Crystal  Symmetry  System  Functional  Remark  Result  experimental value
Pb3CdS2Te2  C2/m  -  PET-OMAD-S (machine-learned potential)  -  average volume per atom 27.8 Å^3/atom  -
Al2MnCu  P4/mmm  (110) surface, 7.9 Å film  DFT-PBEsol  -  surface energy σ 1.74 J m⁻²  -
TiMoN2  P-3m1  -  DFT (LDA)  -  near-Fermi-level density of states (DOS, window half-width ≈ 0.4 eV) 0.342 states/eV per atom  -
PtCo$_{2}$Ni  P3m1  -  DFT (LDA)  -  near-Fermi-level density of states (DOS, window half-width ≈ 0.4 eV) 1.061 states/eV per atom; spin polarisation in the vicinity of the Fermi level -48.89 %; highest spin moment of any atom 1.726 μ_B  -
NaAg3Li4S4  P-43m  -  SevenNet-0 (machine-learned potential)  -  K$_{0}$ 45 GPa  -
Li$_{4}$SO$_{3}$  P3m1  -  MACE-MPA-0 (machine-learned potential)  -  maximum zone-centre vibrational frequency of the computational cell 740.0 cm⁻¹  -
B2 NiAl  Pm-3m  (101) surface, 12.2 Å film  DFT-PBEsol  -  near-Fermi-level density of states (DOS, window half-width ≈ 0.2 eV) 0.447 states/eV per atom  -
TiNiGe$_{2}$  Pmn2$_{1}$  (010) facet, 11.5 Å slab  SevenNet-0 (machine-learned potential)  -  surface energy σ 1.14 J m⁻²  -
TiPtSi  F$\bar{4}$3m  -  DFT-r2SCAN  -  birefringence n$_{∥}$ − n$_{⊥}$ relative to the optic axis 0.000  -
Ru$_{2}$PtNi  Pmmm  (110) facet, 4.3 Å slab  DFT-r2SCAN  -  near-Fermi-level density of states (DOS, window half-width ≈ 0.2 eV) 1.498 states/eV per atom  -
WMoO$_{6}$  P4mm  tantalum at the molybdenum position, 1/4 substitution  DFT-r2SCAN  doubtful: it includes the strain energy of another functional's geometry  energy of substitution -1.49 eV  -
Ga5As4Sb  Imm2  (100) surface, 8.1 Å film  DFT-PBEsol  -  surface energy σ 0.64 J m⁻²  -
Al$_{2}$PbGeI$_{2}$  -  nanosheet  DFT (LDA)  doubtful  work function φ 4.28 eV  -
Ge$_{2}$NCl  Pmn2$_{1}$  -  rev-vdW-DF2  -  m$_{h}$* (harmonic average over directions) 0.785 m_e  -
ilmenite-type LiNbO$_{3}$  -  -  vdW-DF2  -  average volume per atom 12.0 Å^3/atom  volume 11.26 Å³/atom (diffraction)
AlVSe$_{4}$  I$\bar{4}$  neutral selenium vacancy, 30-atom cell, μ$_{i}$ = μ$_{i}$(pure element)  DFT-PBEsol  -  defect formation enthalpy ΔH$_{f}$ 2.45 eV  -